crystal & space group & measured & theory & remark & top zone-centre optical mode [cm⁻¹] \\
\hline
Na5Mn2AlF12 & P-1 & - & r2SCAN+U & without LO-TO splitting & 643 \\
ferroelectric lithium niobate & - & LiNbO3 (R-3): highest zone-centre phonon = 738 cm⁻¹ (powder, Raman scattering) & DFT-r2SCAN & without LO-TO splitting & 889 \\
SrS2O6 (strontium dithionate) & R-3m & - & DFT-r2SCAN & without LO-TO splitting & 1254 \\
LiBO2 & I-42d & - & DFT-r2SCAN & without LO-TO splitting & 969 \\
CoSnTa2O8 & Cmmm & - & r2SCAN+U & without LO-TO splitting & 827 \\
Ag7HgZrTa7O24 & R3 & - & r2SCANh & without LO-TO splitting & 923 \\
Sr2Ru2O7 & Cmc21 & - & DFT-r2SCAN & without LO-TO splitting & 805 \\
Al6WO12 & R-3 & - & DFT-r2SCAN & without LO-TO splitting & 896 \\